r²SCAN predicts that TaPO5 (P4/nmm) (at 5 GPa) has a volume of 11.5 Å³/atom. As measured, TaPO5 (P21/c) at ambient pressure has a volume of 14.08 Å³/atom (diffraction). LDA predicts that 1T-SnSe2 (P-3m1) (strained +3.38% in shear between [11-20] and [0001]) has a calculated electronic band gap of 0.15 eV. In the lab, SnSe2 (P-3m1) shows a band gap of 1.03 eV (n-type). HSE gives the potassium copper iridium hydride K2CuIrH6 (P-3m1) (+0.5% (0001) biaxial strain) a lowest optical phonon frequency at Γ (imaginary shown as negative) of -34.25 cm^-1. PET-OMat-S+D3(BJ) (machine-learned potential) gives ordered KMg0.5Zn0.5AuSe2 (C222) a volume of 25.9 Å³/atom.